First-principles data

According to vdW-DF, InHg<sub>2</sub>CuTe<sub>4</sub> [Cm] (+1.2% biaxial strain in the (010) plane) has an atomic volume of 37.0 A^3/atom.

At the r2SCAN+rVV10 level, CoFe<sub>2</sub>Ge [P4/mmm] (+1% biaxial strain in the (100) plane, other dimensions held) shows a density of electronic states g(E) within roughly 0.2 eV on either side of the Fermi level of 0.621 states/eV per atom, a ⟨v<sub>F</sub>⟩ of 4.348 10⁵ m/s, a DOS spin polarization near E<sub>F</sub> of -45.07 %, a largest local magnetic moment (spin contribution) of 2.918 μB, a ΔE vs. the undeformed cell of 2.197 meV/atom and a direction-averaged in-plane stress σ<sub>ip</sub> (positive for tension) of 3.182 GPa.

At the MS2 level, Ba2SrPbTe4 [P2/m] shows an atomic volume of 39.5 A^3/atom.

At the HSE06 hybrid DFT level, Y<sub>2</sub>AsN [P4/mmm] shows a lowest q = 0 optical phonon frequency ν<sub>opt</sub> (minus sign if imaginary) of -195.9 cm⁻¹.

At the PET-MAD-S 1.6 (machine-learned potential) level, Sc<sub>2</sub>Te<sub>3</sub> [R-3c] shows an E<sub>form</sub> of -1.43 eV per atom.

According to GGA-PBEsol, Al<sub>2</sub>Fe<sub>7</sub> [P-3m1] has a polycrystalline transverse sound velocity of 3.295 km s⁻¹ and a Debye characteristic temperature from elastic data of 487.7 K.

At the MACE-MPA-0 (machine-learned potential) level, chalcopyrite ZnSnAs2 [I-42d] shows an ω<sub>max</sub>(Γ) of the simulation cell of 230.8 cm⁻¹.

According to GGA-PBEsol, W<sub>2</sub>ZrSi<sub>6</sub> [C222] has a K<sub>0</sub> of 196 GPa.

At the revTPSS level, SnAuCu [F-43m] shows a density of electronic states g(E) within roughly 0.2 eV on either side of the Fermi level of 0.367 states/eV per atom and a ⟨v<sub>F</sub>⟩ of 11.30 10⁵ m/s.

At the optB88-vdW level, CdZnGe<sub>2</sub>Bi<sub>4</sub> [I-4] (-4.5% biaxial strain in the (001) plane) shows a calculated band-gap energy of 0.00 eV.

According to WC, ordered MgSi<sub>0.5</sub>Sn<sub>0.5</sub> [I4/mmm] has a calculated band-gap energy of 0.00 eV.

At the HSE12s level, TaNbP2 [Pmm2] (+1.5% biaxial strain in the (010) plane, other dimensions held) shows a density of electronic states g(E) within roughly 0.2 eV on either side of the Fermi level of 0.082 states/eV per atom, a ΔE vs. the undeformed cell of 10.34 meV/atom and a direction-averaged in-plane stress σ<sub>ip</sub> (positive for tension) of 6.860 GPa.

At the DFT-LDA level, AlWO<sub>4</sub> [C2/m] shows a calculated band-gap energy of 1.04 eV.

At the PBE0 level, MoF<sub>3</sub> [R-3c] (remark: not the ground state) shows a magnetization M of 0.75 μ_B/atom.

At the GGA-PBEsol level, AuCoP [P4/nmm] shows a density of electronic states g(E) within roughly 0.2 eV on either side of the Fermi level of 0.987 states/eV per atom.

According to HSE06 hybrid DFT, ordered Cd<sub>0.5</sub>Hg<sub>0.5</sub>Te [Pmc2<sub>1</sub>] has a calculated band-gap energy of 0.70 eV.

According to SCAN+rVV10, BiTi<sub>3</sub> [Pm-3n] has a calculated band-gap energy of 0.00 eV. Experimentally, BiTi3 (phase not stated) has a band gap of 0 eV (a metal, no gap).

At the GGA-PBEsol level, SrTlBr<sub>3</sub> [R3c] shows a directionally averaged hole effective mass (harmonic mean) of 1.745 m_e, an arithmetic mean of the Voigt and Reuss shear moduli of 4.97 GPa, a Young's modulus E in the Hill approximation of 13.76 GPa, an elastic stiffness constant C<sub>11</sub> of 29.83 GPa, an elastic stiffness constant C<sub>12</sub> of 20.97 GPa and an elastic stiffness constant C<sub>13</sub> of 16.37 GPa.

At the GGA-PBEsol level, AlIn<sub>2</sub>NAs<sub>2</sub> [I-4m2] (+1% biaxial strain in the (001) plane, other dimensions held) shows a ΔE vs. the undeformed cell of 2.226 meV/atom and a direction-averaged in-plane stress σ<sub>ip</sub> (positive for tension) of 1.701 GPa.

According to HSE06 hybrid DFT, TiAg<sub>2</sub>BeS<sub>4</sub> [I-42m] (-2% uniaxial strain along [100]) has a lattice parameter c of 11.84 Å, a mass per unit volume of 4.112 g/cm3, a mean nearest-neighbor separation of 2.257 Å, a smallest first-neighbour distance of titanium of 2.279 Å, a maximum distance from Ti to its first-shell neighbors of 2.279 Å and a mean transverse normal strain of 0.810 %.

At the SG4 level, InAlAu<sub>2</sub>Pd<sub>8</sub> [P-1] shows a density of electronic states g(E) within roughly 0.4 eV on either side of the Fermi level of 0.638 states/eV per atom.

According to rVV10, PtZr<sub>3</sub>S<sub>4</sub>Se<sub>2</sub>Te<sub>2</sub> [P1] has a K<sub>0</sub> of 31 GPa.

According to TASK, SrLiSb [P-6m2] has a directionally averaged hole effective mass (harmonic mean) of 0.455 m_e.

At the r2SCAN+D4 level, TlLiS [P3m1] (+1.12% shear strain between [0001] and [1-100]) shows a static dielectric constant of 13.6.

At the r2SCAN meta-GGA level, Cu<sub>2</sub>Pd<sub>3</sub>Ge [Cmmm] (-3% uniaxial strain along [010], other dimensions held) shows a lowest q = 0 optical phonon frequency ν<sub>opt</sub> (minus sign if imaginary) of 94.61 cm⁻¹.

According to GGA-PBEsol, NiRhW<sub>2</sub> [Pmm2] has an atomic volume of 13.8 A^3/atom.

According to DFT-LDA, WNi6In [P4/mmm] has an atomic volume of 11.7 A^3/atom.

At the GAM level, Mg3HgS4 [P-43m] (at 3 GPa) shows a calculated smallest direct gap of 2.385 eV.

According to HSE06+D3, PNO<sub>2</sub>F<sub>6</sub> [C2/m] (at 2 GPa) (remark: without LO-TO splitting) has a highest phonon wavenumber at q = 0 (without LO–TO splitting) of 2600 cm⁻¹.

According to HSE06 hybrid DFT, K<sub>6</sub>O<sub>2</sub>S [P-31m] (at 6 GPa) has an atomic volume of 23.5 A^3/atom.

According to GGA-PBEsol, Mg<sub>2</sub>BaSb<sub>2</sub> [I4/mmm] has an atomic volume of 29.8 A^3/atom. When Mg2BaSb2 (P-3m1) is measured, the volume is 31.92 Å³/atom (diffraction).

According to r2SCAN meta-GGA, Mn<sub>2</sub>NbSc [P4/mmm] (remark: without LO-TO splitting) has a highest phonon wavenumber at q = 0 (without LO–TO splitting) of 203 cm⁻¹.